{"compound": "Ca-Mg-Bi compound CaMg2Bi2", "space_group": "P-3m1, trigonal", "system": "+1% axial strain along [1-100] at fixed cross-section", "method": "r²SCAN", "remark": "without LO-TO splitting", "highest phonon wavenumber at q = 0 (without LO–TO splitting) [1/cm]": 239}
{"compound": "In2GaP2As", "space_group": "P3m1, trigonal", "method": "PET-MAD-S 1.6 (machine-learned potential)", "bulk modulus B0 [GPa]": 64}
{"compound": "InGaPAs", "space_group": "Pmm2, orthorhombic", "system": "(100) in-plane biaxial strain of -1%", "method": "PBE", "distance from P to its farthest first-shell neighbor [Å]": 2.556, "out-of-plane strain ε⊥ for the (100) orientation [%]": 0.625}
{"compound": "K2SiO3", "space_group": "Cmc2_1, orthorhombic", "method": "PBEsol", "computed bandgap energy [eV]": 3.9}
{"compound": "aluminum nitride (AlN)", "method": "PBE", "mean atomic volume [A^3/atom]": 11, "observed": "volume = 10.43 Å³/atom (diffraction)"}
{"compound": "HfTiC", "space_group": "R3m", "system": "+1% biaxial strain in the (0001) plane", "method": "SCAN", "average DOS within approximately ±0.2 eV of the Fermi level [states/eV per atom]": 0.608, "average Fermi velocity [10⁵ m/s]": 3.315}
{"compound": "Li2NbPO6", "space_group": "R3, rhombohedral", "method": "LDA", "effective mass of electrons [m_0]": 1.86}
{"compound": "Ni2GeSi", "space_group": "Pmm2, orthorhombic", "method": "PBE", "average DOS within approximately ±0.2 eV of the Fermi level [states/eV per atom]": 0.309, "average Fermi velocity [10⁵ m/s]": 5.847}
{"compound": "ScInSe2Te", "system": "two-dimensional (2D) nanosheet", "method": "PBE", "remark": "doubtful", "CBM depth below vacuum [eV]": 4.8}
{"compound": "nickel bismuth antimonide (Ni4Bi3Sb)", "space_group": "P-3m1, trigonal", "system": "P-3m1-ordered, unlike-pair fraction 25%", "method": "r²SCAN", "remark": "doubtful: it includes the strain energy of another functional's geometry", "formation energy per atom [eV atom⁻¹]": 0.0}
{"compound": "magnesium zinc aluminum oxide (MgZnAl4O8)", "space_group": "F-43m, cubic", "method": "PBE+D4", "harmonic mean of the directional hole effective masses [m_0]": 1.087}
{"compound": "zirconium hafnium titanium oxide (Zr2HfTiO8)", "space_group": "Immm, orthorhombic", "system": "(001) in-plane biaxial strain of -0.8%", "method": "PBEsol", "harmonic mean of the directional hole effective masses [m_0]": 1.960, "strain energy [meV/atom]": 3.175, "mean biaxial stress (tension positive) [GPa]": -4.965}
{"compound": "SnTi3Se8", "space_group": "P-4", "method": "PET-MAD-S 1.6 (machine-learned potential)", "remark": "without LO-TO splitting", "highest phonon wavenumber at q = 0 (without LO–TO splitting) [1/cm]": 342}
{"compound": "Ga3P2As", "space_group": "Imm2, orthorhombic", "system": "using the In3P2As cell parameters", "method": "GFN1-xTB (tight binding)", "bulk modulus B0 [GPa]": 28}
{"compound": "Al2BiAs", "space_group": "P-4m2", "method": "SevenNet-l3i5 (machine-learned potential)", "elastic stiffness coefficient c44 [GPa]": 17.99, "Poisson's ratio from the Hill-averaged bulk and shear moduli": 0.349, "polycrystalline longitudinal sound velocity [km s⁻¹]": 3.687, "polycrystalline shear wave velocity [km s⁻¹]": 1.775, "ΘD (elastic) [K]": 193.5}
{"compound": "AgAlCl2Br2", "space_group": "Cm, monoclinic", "method": "PBE+D3(BJ)", "computed minimum direct energy gap [eV]": 2.534}